DFT results

Crystal; Space group; System; measured; Method; Result
Al1 C1 In1 Te1; R3m, No. 160; (11-20) face, film thickness 7.1 Å; -; MACE-MPA-0 (machine-learned potential); surface formation energy 0.45 J/m2
As1 Ga2 N1; R3m, No. 160; (11-20) face, film thickness 5.4 Å; -; r2SCAN; E_vac − E_CBM 4.51 eV
Bi1 Sb1 Te3; R3m, No. 160; freestanding sheet, layer count 1; -; PBEsol+D3(BJ); valence band maximum below the vacuum level 5.15 eV
Mg2CdPI3; P4/mmm; -; -; PBE; mean atomic volume 29.0 Å³ per atom
As2 F2 N1 P1 Sb4; Cm, No. 8; -; -; PET-MAD-S 1.6 (machine-learned potential); formation enthalpy -0.41 eV per atom
In2CS; P3m1; -; -; PBEsol; "lattice constant a 3.783 angstrom; c lattice constant 6.607 angstrom; density 5.550 g/cm^3; mean nearest-neighbour distance 2.266 angstrom; shortest interatomic distance 2.147 angstrom"
Cs2 F6 Si1; Fm-3m, No. 225; (110) face, film thickness 9.4 Å; -; HSE06@PBE; theoretical bandgap energy 8.42 eV
Nb1 W1; P21/m, No. 11; (001) face, film thickness 21.2 Å; -; PBEsol; DOS near E_F (about ±0.2 eV) 0.759 states/eV per atom
C1 Hf6 N3; Pm, No. 6; Zr atom occupying a Hf lattice site (Zr_{Hf}) (site 1 of 6), Zr doping level: 16.7%; -; r2SCAN; "lattice constant a 5.592 angstrom; cell length b 3.229 angstrom; c lattice constant 8.034 angstrom; relative variation of the volume per atom 0.933 %"
F2 Pb1; P212121, No. 19; (001) face, film thickness 4.0 Å; bulk F2 Pb1 (Fm-3m): band gap = 5.84 eV (298 K, reflectance); HSEsol; theoretical direct band gap 6.469 eV
Hf1 S1 Se1; P3m1, No. 156; freestanding sheet, N = 4 layers; -; PBEsol; theoretical direct band gap 1.290 eV
Heusler FeCo2Ge; -; (110) face, film thickness 4.1 Å; -; PET-OMat-S (machine-learned potential); surface formation energy 1.64 J/m2